YCoGe (Pnma): calculated and measured properties

Band gap. Calculations give 0.00 eV with r2SCAN+rVV10, 0.00 eV with r²SCAN and 0.00 eV with GGA-PBEsol. Measurements give 0 eV (a metal, no gap).